Computed values

1. LiTiRuGa (F-43m): DFT-r2SCAN computed VBM–CBM gap 0.0 eV
2. AgC4N3 (Ima2): r2SCAN+rVV10 formation energy from the elements 0.5 eV atom⁻¹
3. Li2Pd2Sn (R3m): DFT-r2SCAN density ρ 7.45 g/cm^3, formation energy ΔEcp relative to the most competing phases 20 meV/atom, E_coh 3.49 eV atom⁻¹, N(EF) 0.31 per eV per atom
4. GdOF (Pnma): DFT-PBE magnetic moment 0.0 Bohr magnetons per atom
5. K2CrCl4 (C2/m): r2SCAN+rVV10 density ρ 2.06 g/cm^3, E_coh 3.46 eV atom⁻¹
6. CaAgN (P4/mmm): DFT-r2SCAN formation energy from the elements -0.4 eV atom⁻¹
7. LaMnO3 (R-3c): DFT-PBE formation energy from the elements -2.6 eV atom⁻¹; vs experimental value: LaMnO3 (Pnma): formation enthalpy = -1425 kJ/mol, or -2.954 eV/atom (298.15 K, experimental standard enthalpy)
8. BiTeI (P3m1): vdW-DF-cx magnetic moment 0.0 Bohr magnetons per atom
9. epsilon-Ag2V4O11 (C2/m): DFT-r2SCAN V/N 12 Å^3/atom; vs experimental value: volume = 12.13 Å³/atom (diffraction)
10. CaLaVTcO6 (Pc): r2SCAN+U magnetic moment 0.1 Bohr magnetons per atom
11. Cs2Pt (P63/mmc): DFT-HSE06 computed VBM–CBM gap 2.6 eV
12. CdS2O7 (C2): r2SCANh formation energy from the elements -1.4 eV atom⁻¹
13. K2FeAuI6 (P21/c): r2SCAN+rVV10 largest site-resolved magnetic moment 3.81 Bohr magnetons, net magnetization 0.00 T, magnetic energy difference ΔE = E_other − EFM (lowest-energy other order) -20 meV per magnetic atom
14. PdBe5 (F-43m): DFT-r2SCAN density ρ 4.72 g/cm^3, E_coh 4.17 eV atom⁻¹, N(EF) 0.15 per eV per atom; vs experimental value: PdBe5 (phase not stated): density = 4.67 g/cm³ (X-ray density)
15. CsTlHfO3 (Cmcm): DFT-r2SCAN V/N 22 Å^3/atom
16. Ir5Cu3 (P-6m2): DFT-r2SCAN magnetic moment 0.0 Bohr magnetons per atom